Calculated properties

When Mo3HfSe2Te6 in P3m1, trigonal is calculated with LDA, the volume is 23.7 A^3/atom.
We ran rVV10 on NbTaGe in I4mm, tetragonal and found that its volume is 17.6 A^3/atom.
When Rh in Fm-3m is calculated with LDA, the volume is 13.3 A^3/atom. In experiments on it, the volume is 13.75 Å³/atom (diffraction).
We ran HISS on L12 Ni3Sn in Pm-3m (+0.8% uniaxial strain along [001]) and found that its volume is 12.3 A^3/atom. Experiment gives unstrained Ni3Sn (Pm-3m) a volume of 13.03 Å³/atom (diffraction).